DFT results

LiH in Fm-3m by HSE06 -> electronic permittivity 3.97, refractive index 1.99, birefringence 0.000, reflectance below the gap 0.110, electronic polarisability 1.91 Å³ per formula unit; vs experimental value: electronic permittivity 3.6 (NaCl type, infrared reflectivity oscillator fit), refractive index 1.9847 (at 589.2 nm, 298 K, prism refraction)
Tl2CdSnTe4 in No. 121, electrons in the conduction band by HSE06+SOC -> highest power factor over relaxation time (300 K) 12 ×10¹⁰ W/(m K² s), highest power factor over relaxation time (600 K) 31 ×10¹⁰ W/(m K² s), highest power factor over relaxation time (900 K) 49 ×10¹⁰ W/(m K² s)
BeCdGe2As4 in No. 82 by r2SCAN -> Frohlich mass (hole) 0.28 m_e, Frohlich mass (electron) 0.22 m_e
KNiPO4·H2O in Pmn21 by r²SCAN+U -> nearest neighbours (H–O) 0.98 Å, nearest neighbours (P–O) 1.52 Å, nearest neighbours (Ni–O) 2.02 Å, nearest neighbours (K–O) 2.67 Å
Sr6YGa(BO3)6 in No. 148, 300 K by r2SCAN -> lattice thermal conductivity (a) 2.1 W/(m K), lattice thermal conductivity (b) 2.1 W/(m K), lattice thermal conductivity (c) 2.4 W/(m K)
PdAl2 in Fm-3m by r2SCAN -> root mean square Fermi speed 1.14 ×10⁶ m/s, coupling weighted logarithmic mean phonon energy 18 meV, coupling weighted root mean square phonon energy 24 meV, lambda times mean square phonon energy 240 meV², phonon energy below which half of lambda lies 18 meV, highest phonon energy 39 meV
Ba2LaNbO6 in No. 12, electrons in the conduction band by HSE06+SOC -> Seebeck coefficient at 600 K (doping 1e+18 per cm³) -676 μV/K, Seebeck coefficient at 600 K (doping 1e+19 per cm³) -479 μV/K, Seebeck coefficient at 600 K (doping 1e+20 per cm³) -288 μV/K, Seebeck coefficient at 600 K (doping 1e+21 per cm³) -130 μV/K
K2MnTe2 in No. 72 by r²SCAN+rVV10 -> highest phonon frequency 207 cm-1, highest longitudinal phonon frequency at gamma 207 cm-1, mean phonon frequency 107 cm-1, Debye temperature of the mean phonon frequency 205 K, widest phonon gap 23 cm-1, zero point energy 19.9 meV/atom